DFT results

At the r2SCAN level, cubic La₄Cu₃MoO₁₂ (No. 229) shows a net magnetic moment μ of 0.00 μB/atom. At the r2SCAN level, monoclinic Mn₃Cr₂Se₆ (No. 12) shows a net magnetic moment μ of 0.00 μB/atom. According to r2SCAN, C15 NpOs₂ has a net magnetic moment μ of 1.04 μB/atom. In the lab, it shows a saturation moment per atom of 0.1467 μB (bulk magnetization). According to PBE, La3TiAs5 (P63/mcm) has a net magnetic moment μ of 0.00 μB/atom.